Formula	Space group	Case	Functional	Result	measured
PtY<sub>2</sub>Te (11-20) surface	#166	10.2 Å film	hybrid DFT (HSE06)	computed bandgap 0.00 eV	-
Al<sub>2</sub>Mo<sub>3</sub>NbC<sub>2</sub>	#156	neutral Al-on-Mo antisite (site 3 of 3), 32-atom cell	DFT (LDA)	DOS within ~0.4 eV of E<sub>F</sub> 0.535 states/eV per atom	-
barium indium oxide	#12	K at the Ba position, 12.5% K	hybrid DFT (HSE06)	computed maximum bandgap in the neighbourhood of the Fermi energy 2.251 eV; computed energy gap between occupied and unoccupied states 2.251 eV; cell spin magnetic moment 1 Bohr magnetons; largest single-site spin moment (m<sub>max</sub>) 0.607 Bohr magnetons	Ba2In2O5 (Ima2): optical gap = 2.94 eV (at an unstated temperature, by diffuse reflectance spectroscopy, on a polycrystal)
SbNO	#9	-	vdW-DF2	average volume per atom 21.5 Å³/atom	-
shandite-type Tl<sub>2</sub>Pd<sub>3</sub>S<sub>2</sub>	-	-	DFT (r2SCAN)	ρ 9.291 g/cc; ⟨d<sub>NN</sub>⟩ 2.506 angstrom; a-axis lattice constant 5.883 angstrom; unit-cell edge length c 14.17 angstrom; average distance d<sub>avg</sub> from S to the 3 nearest atoms 2.338 angstrom	-
Pb<sub>3</sub>TeO<sub>4</sub>I<sub>2</sub>	#5	neutral I-on-Pb antisite (site 2 of 3), 30-atom cell	DFT (r2SCAN)	cell spin magnetic moment 1 Bohr magnetons; largest single-site spin moment (m<sub>max</sub>) 0.302 Bohr magnetons	-
USbTe	#129	-	DFT-PBEsol	a-axis lattice constant 4.247 angstrom; unit-cell edge length c 8.825 angstrom; ρ 10.17 g/cc; ⟨d<sub>NN</sub>⟩ 3.074 angstrom; smallest interatomic separation 3.003 angstrom	a = 4.321, c = 9.063 Å (tetragonal P4/nmm, quoted experimental lattice constant)
Co<sub>7</sub>Zr<sub>4</sub>Ge<sub>6</sub>	#229	In at the Zr position, 1 in 8	r²SCAN+SOC	DOS within ~0.4 eV of E<sub>F</sub> 0.512 states/eV per atom	-
SnHgCs<sub>2</sub>Te<sub>4</sub> (100) surface	#121	4.5 Å film	PET-OMat-S (machine-learned potential)	γ<sub>surf</sub> 0.13 J m-2	-
W<sub>4</sub>NbCN<sub>4</sub>	#156	-	PBEsol+DMFT	largest local d moment surviving at long times in the paramagnet 0.000 Bohr magnetons; largest instantaneous d-shell magnetic moment 1.619 Bohr magnetons	-
SnCs<sub>2</sub>BrI<sub>3</sub>	#71	S at the I position (6-fold site), 1 in 15	DFT (r2SCAN)	a-axis lattice constant 5.798 angstrom; b-axis lattice constant 5.950 angstrom; unit-cell edge length c 19.37 angstrom; average nearest-neighbor distance at the 2-coordinate dopant site 2.529 angstrom; relative change in volume per atom -4.337 %	-
Ti<sub>2</sub>ZrBa<sub>3</sub>O<sub>9</sub>	#164	neutral Ba vacancy (site 1 of 2), 30-atom cell, from the pure elements	DFT-PBEsol	defect formation enthalpy ΔH<sub>f</sub> 8.88 eV	-